First-principles data

Ag (R-3m); LDA; density of states within about 0.2 eV of the Fermi level 0.274 states/eV per atom; mean Fermi velocity 13.18 10⁵ m/s
Ti2CO (R-3m), +2% biaxial strain in the (11-20) plane; PBE; density of states within about 0.2 eV of the Fermi level 0.424 states/eV per atom; energy relative to the unstrained cell 11.26 meV/atom; mean in-plane stress, positive in tension 8.499 GPa
HfMoN2 (P-6m2); rSCAN; density of states within about 0.2 eV of the Fermi level 0.254 states/eV per atom; mean Fermi velocity 2.274 10⁵ m/s
ordered Zr0.5Ti0.5MoSi2 (Pmm2); PBE; density of states within about 0.2 eV of the Fermi level 0.570 states/eV per atom
ordered Ti0.5Hf0.5 (Pmm2); revPBE; density of states within about 0.2 eV of the Fermi level 0.877 states/eV per atom
MnCoB2 (Pmn21), [001] axis strained uniaxially by +2.4%; WC; density of states within about 0.2 eV of the Fermi level 0.487 states/eV per atom; spin polarisation near the Fermi level -51.22 %; largest spin moment on one atom 1.776 μB
niobium metal (Im-3m); rSCAN; density of states within about 0.2 eV of the Fermi level 1.488 states/eV per atom; mean Fermi velocity 5.735 10⁵ m/s
lead ferrotantalate (P4/mmm), under biaxial strain of -1% in the (100) plane; PBE; density of states within about 0.2 eV of the Fermi level 0.278 states/eV per atom; spin polarisation near the Fermi level -50.23 %; largest spin moment on one atom 3.467 μB; energy relative to the unstrained cell 2.581 meV/atom; mean in-plane stress, positive in tension -2.853 GPa [experiment: unstrained Pb2FeTaO6 (alloy, R3m): ordered moment = 3.08 μB (for Fe, 10 K, neutron powder diffraction)]
YRe2SiC (Cmcm), +1.5% uniaxial strain along [100]; PBE; density of states within about 0.2 eV of the Fermi level 0.424 states/eV per atom
MnP-type chromium monophosphide, under biaxial strain of +1.5% in the (001) plane; PBE; density of states within about 0.2 eV of the Fermi level 0.808 states/eV per atom
ScGaN2 (P4/mmm), on the lattice of ScInN2; PBE (remark: doubtful); density of states within about 0.2 eV of the Fermi level 0.085 states/eV per atom
NbSi2C3 (I-4m2); PBE; density of states within about 0.2 eV of the Fermi level 0.437 states/eV per atom
WSn2S3Se3 (P3m1); LDA; density of states within about 0.2 eV of the Fermi level 0.213 states/eV per atom
MoGeSi (I4mm), under biaxial strain of +2% in the (001) plane; RPBE (remark: doubtful); density of states within about 0.2 eV of the Fermi level 0.119 states/eV per atom
Si3C (R3m), [0001] axis strained uniaxially by -3%; PBEsol; density of states within about 0.2 eV of the Fermi level 0.198 states/eV per atom; mean Fermi velocity 7.081 10⁵ m/s
terbium mononitride (Fm-3m), [111] axis strained uniaxially by +0.8%; PBE (remark: doubtful); density of states within about 0.2 eV of the Fermi level 1.034 states/eV per atom; spin polarisation near the Fermi level -93.49 %
Mn3Co3Pt2 (P4mm), [110] axis strained uniaxially by -1.2%; LDA (remark: not the ground state); density of states within about 0.2 eV of the Fermi level 1.221 states/eV per atom; spin polarisation near the Fermi level -25.32 %; largest spin moment on one atom 3.414 μB
MoN (P63/mmc), +3% biaxial strain in the (0001) plane, other dimensions held; PBE; density of states within about 0.2 eV of the Fermi level 0.440 states/eV per atom; energy relative to the unstrained cell 40.93 meV/atom; mean in-plane stress, positive in tension 20.58 GPa
Fe3Ga (P63/mmc), on the lattice of Ru3Ga; PBE; density of states within about 0.2 eV of the Fermi level 0.727 states/eV per atom; spin polarisation near the Fermi level -38.51 %; largest spin moment on one atom 2.435 μB [experiment: unstrained Fe3Ga (Fm-3m): ordered moment = 1.5 μB (for Fe, 298 K, site A)]
CaSm (R-3m); PBE; density of states within about 0.2 eV of the Fermi level 4.053 states/eV per atom; mean Fermi velocity 0.881 10⁵ m/s; spin polarisation near the Fermi level 76.85 %; largest spin moment on one atom 5.691 μB
DyFeNi4 (P-6m2); LAK; density of states within about 0.2 eV of the Fermi level 1.411 states/eV per atom; spin polarisation near the Fermi level -79.28 %; largest spin moment on one atom 4.406 μB
YGa2 (P6/mmm), [0001] axis strained uniaxially by +1.5%; PBEsol; density of states within about 0.2 eV of the Fermi level 0.400 states/eV per atom; mean Fermi velocity 6.524 10⁵ m/s; energy relative to the unstrained cell 1.087 meV/atom
VHfS2Se2, ultrathin sheet, -1% uniaxial strain along the shortest lattice vector; PBEsol; density of states within about 0.2 eV of the Fermi level 0.449 states/eV per atom; spin polarisation near the Fermi level 69.10 %; largest spin moment on one atom 1.054 μB; energy relative to the unstrained cell 0.900 meV/atom; uniaxial stress, positive in tension -0.729 N/m
ordered Zr0.25Ti0.75N (Cmmm), under biaxial strain of -1.6% in the (001) plane; PBE; density of states within about 0.2 eV of the Fermi level 0.408 states/eV per atom; energy relative to the unstrained cell 9.318 meV/atom; mean in-plane stress, positive in tension -9.146 GPa
Si2GeSn (P3m1), -0.8% uniaxial strain along [11-20]; LDA; density of states within about 0.2 eV of the Fermi level 0.073 states/eV per atom
NdRh2As2 (P4/nmm); SCAN (remark: doubtful); density of states within about 0.2 eV of the Fermi level 0.640 states/eV per atom; spin polarisation near the Fermi level 14.12 %
VNbCN (R3m); r²SCAN; density of states within about 0.2 eV of the Fermi level 0.416 states/eV per atom; mean Fermi velocity 4.670 10⁵ m/s
LaZn2AlAs (P4/nmm), lattice fixed to that of LaZn2InAs; PBEsol; density of states within about 0.2 eV of the Fermi level 0.357 states/eV per atom
ruthenium metal (Fm-3m); PBE; density of states within about 0.2 eV of the Fermi level 1.055 states/eV per atom; mean Fermi velocity 6.951 10⁵ m/s; shear modulus (Hill average) 185.2 GPa; Young's modulus (Hill average) 462.5 GPa; elastic constant C11 468.9 GPa; elastic constant C12 225.7 GPa [experiment: Ru (P63/mmc): Young's modulus = 412 GPa; Ru (hcp, P63/mmc): shear modulus = 173 GPa (298 K, annealed)]
niobium disulphide (P-3m1), under biaxial strain of +1% in the (0001) plane; optB88-vdW; density of states within about 0.2 eV of the Fermi level 0.668 states/eV per atom; mean Fermi velocity 4.064 10⁵ m/s; energy relative to the unstrained cell 2.465 meV/atom; mean in-plane stress, positive in tension 1.780 GPa
LaNiO3 (Pm-3m); AM05; density of states within about 0.2 eV of the Fermi level 0.476 states/eV per atom
molybdenum monoarsenide (P63/mmc); rev-vdW-DF2; density of states within about 0.2 eV of the Fermi level 0.508 states/eV per atom; mean Fermi velocity 5.229 10⁵ m/s